According to DFT (PBE), SnPSe3 (P21/c) has a D_calc of 4.714 g/cm3, an avg. NN distance rNN of 2.355 Å, a lattice parameter along the a axis of 6.959 Å, a b of 7.867 Å, a cell length c of 12.03 Å and a β (conventional cell) of 124.2 °. When SnPSe3 (P21/c) is measured, the density is 5.056 g/cm³ (single crystal, calculated from X-ray cell) and a = 6.808, b = 7.682, c = 11.667 Å (single crystal, 293 K, single-crystal X-ray diffraction, on the paper's own axes).
According to PET-OMAD-S (machine-learned potential), SrTi2SnS6 (P4/mmm) has a lowest optical phonon frequency at Γ (imaginary shown as negative) of -142.3 1/cm.
According to DFT (PBEsol), GaNO4 (I-4) has a cell volume per atom of 11.1 A^3/atom.
According to WC, HgInO2 (R-3m) has a density of states within about 0.2 eV of the Fermi energy of 0.392 states/eV per atom and an average Fermi velocity of 3.478 10⁵ m/s.
According to DFT (PBEsol), Co2Ni2Al3 (R-3m) ((0001) in-plane biaxial strain of +2.4%, no out-of-plane cell relaxation) has a density of states within about 0.2 eV of the Fermi energy of 1.076 states/eV per atom, a spin polarisation in the vicinity of the Fermi level of -45.76 %, a largest on-site spin moment of 1.287 μB and an average of the two in-plane principal stresses (tension taken as positive) of 7.351 GPa.
At the DFT (PBEsol) level, an ultrathin sheet of niobium diselenide (biaxial in-plane strain ε = -1.2%) shows an avg. NN distance rNN of 2.579 Å, a vertical distance between the top and bottom atoms of 3.374 Å, a minimum first-shell coordination distance d_min of Nb of 2.579 Å and a longest Nb bond length in the first coordination shell of 2.579 Å.
At the DFT (PBEsol) level, L12 yttrium trialuminide (remark: doubtful) shows an average Fermi velocity of 7.874 10⁵ m/s.
At the PW91 level, ordered NiGe0.5Si0.5 (Pmn21) shows a calculated E_gap of 0.00 eV.
According to DFT (PBEsol), CdZnTe2 (P3m1) has a lattice parameter along the a axis of 4.410 Å, a cell length c of 7.302 Å, a D_calc of 5.846 g/cm3, an avg. NN distance rNN of 2.673 Å, a minimum first-shell coordination distance d_min of Te of 2.628 Å and a longest Te bond length in the first coordination shell of 2.790 Å.
At the PET-OMAD-S (machine-learned potential) level, Hf4Ti2CN5 (P-3m1) shows a cell volume per atom of 10.8 A^3/atom.
According to DFT (PBEsol), YSc2Ga2N5 (R-3m) (remark: without LO-TO splitting) has a highest Γ-point phonon frequency of 639 1/cm.
At the MACE-MPA-0 (machine-learned potential) level, TaTiCo6 (P-6m2) shows a formation energy per atom of -0.22 eV atom⁻¹.